titanium tantalum silicide TiTaSi2 in Immm, #71, (100) slab, 8.9 Å slab by PBEsol => computed band gap 0.00 eV
tin lead oxide Sn3PbO4, free-standing 2D crystal by HSE06 => computed band gap 3.59 eV
KBiS2 in R-3m, (11-20) surface, 8.3 Å film by HSE06@PBE => computed band gap 2.72 eV; vs measured: bulk KBiS2 (R-3m): band gap = 1.55 eV (powder, diffuse reflectance)
In6AlGaP2Sb6 in Imm2, #44 by PBEsol0 (remark: doubtful: the run may have ended in a false, metastable or unconverged electronic or spin state) => computed band gap 0.24 eV
BAlN2(100) slab in Pmn21, #31, 7.1 Å slab by PBE0@PBE => computed band gap 4.83 eV
rutile MgF2(001) slab, 10.7 Å slab by HSE06+D3(BJ) => computed band gap 8.05 eV; vs measured: bulk MgF2 (P42/mnm): band gap = 12.4 eV (reflectance)
ZrO2 in Pca21, (100) surface, 7.9 Å film by HSE06@PBE (remark: doubtful: the cells may differ in a second way, such as a distortion that only some of them made, so their differences needn't come from the stated change) => computed band gap 5.48 eV; vs measured: bulk ZrO2 (phase not stated): band gap = 5.8 eV (indirect)
γ-GaSe, free-standing 2D crystal, 2-layer slab by HSE06@PBE => computed band gap 2.36 eV; vs measured: GaSe (R3m): band gap = 3.5 eV (film, doped, 1 layer, 77 K, Scanning tunnelling spectroscopy)
gallium aluminum indium phosphide GaAlInP3 in P3m1, #156, (11-20) slab, 5.9 Å slab by HSE06 => computed band gap 1.19 eV
In3Al3Sb2PAs3 in P31m, #157 by HSE06 => computed band gap 1.24 eV
ordered MgS0.5Se0.5(11-20) slab in P3m1, #156, 10.4 Å slab by HSE06@PBE => computed band gap 3.93 eV
ordered W0.5Mo0.5Se2 in Pmmn, #59, free-standing 2D crystal, 1L by HSE06 => computed band gap 2.06 eV; vs measured: W0.5Mo0.5Se2 (monolayer, P63/mmc): optical gap = 1.65 eV (monolayer, 12 K, photoluminescence)
TiGeSb, (100)-oriented film, approx. thickness 7 Å, Lu instead of the outermost Sb by PBE => computed band gap 0.00 eV
Ti3CN2(100) slab in C2/m, #12, 9.0 Å slab by PBEsol => computed band gap 0.00 eV
In2AlGaN4 in Pm by HSE06@PBE => computed band gap 1.95 eV
Sb2Se3 in Pnma, sheet, 2 layers by HSE06@PBE => computed band gap 1.20 eV; vs measured: bulk Sb2Se3 (orthorhombic, (Sb2Se3)n ribbons along c, Pnma): band gap = 1.29 eV (single crystal, 300 K, optical absorption)
Al2Cu intermetallic in P-3m1, #164, (11-20) slab, 5.7 Å slab by LDA => computed band gap 0.00 eV; vs measured: bulk Al2Cu (Al2Cu type, I4/mcm): band gap = 0 eV (a metal, no gap)
GaSn in P63/mmc, (10-10) surface, 15.3 Å film by LDA => computed band gap 0.00 eV
MgCd2C3N6 in C2/m, #12 by r2SCAN+rVV10 => computed band gap 2.80 eV
In3GaTe2Se2 in C2, #5 by PBEsol => computed band gap 0.00 eV
Nb2O5 in Pmmn by PBE0@PBE => computed band gap 4.91 eV; vs measured: Nb2O5 (amorphous): band gap = 3.4 eV
Zr2InC MAX phase(10-10) slab, 14.4 Å slab by PBE => computed band gap 0.00 eV
GeSc2Se2Te2(010) slab in Imm2, #44, 8.7 Å slab by HSE06 => computed band gap 1.45 eV
zinc-blende AlP in F-43m, (110) surface, 5.8 Å film by PBE => computed band gap 0.44 eV; vs measured: bulk AlP (zincblende, F-43m): band gap = 2.42 eV (300 K, indirect)
BiAsSeTe2 in R3m, sheet, 2 layers by r2SCAN+D4 => computed band gap 0.57 eV
rutile MoO2 in P42/mnm, (100) surface, 9.3 Å film by PBE => computed band gap 0.00 eV
In2AsSb in P3m1, (11-20) surface, 8.9 Å film by PBEsol => computed band gap 0.99 eV; vs measured: InAs0.50Sb0.50 (alloy, zinc blende, F-43m): band gap = 0.11 eV (film, 5 K, magneto-infrared transmission)
YInB2N4(010) slab in Cm, #8, 7.2 Å slab by HSE06@PBE => computed band gap 2.19 eV
CdZnCl4 in P2/m, sheet, 3 layers by PBE0@PBE => computed band gap 5.96 eV
rocksalt AgCl(001) slab in Fm-3m, #225, 5.4 Å slab by HSE03 => computed band gap 2.58 eV; vs measured: bulk AgCl (rock-salt, Fm-3m): band gap = 3.2 eV (300 K, indirect)
corundum-type In2O3 in R-3c by PBE+D3(BJ) => computed band gap 1.24 eV; vs measured: band gap = 3.0 eV (corundum type, approximate)
chalcopyrite AgGaS2(110) slab in I-42d, #122, 8.2 Å slab by PBE0@PBE => computed band gap 3.41 eV; vs measured: bulk AgGaS2 (chalcopyrite, I-42d): band gap = 2.7 eV (298 K)